Computed values

formula & symmetry & functional & average volume per atom [Å3/atom] & observed \\
\hline
BaNiAs & P21/c & r²SCAN & 24.3 & - \\
TaO(PO4) & P4/nmm & GGA-PBEsol & 11.9 & TaO(PO4) (P21/c): volume = 14.08 Å³/atom (diffraction) \\
YAsSe & P4/nmm, tetragonal & r2SCAN+rVV10 & 22.0 & - \\
tetragonal NdVO$_4$ & - & r²SCAN & 14.5 & volume = 14.39 Å³/atom (diffraction) \\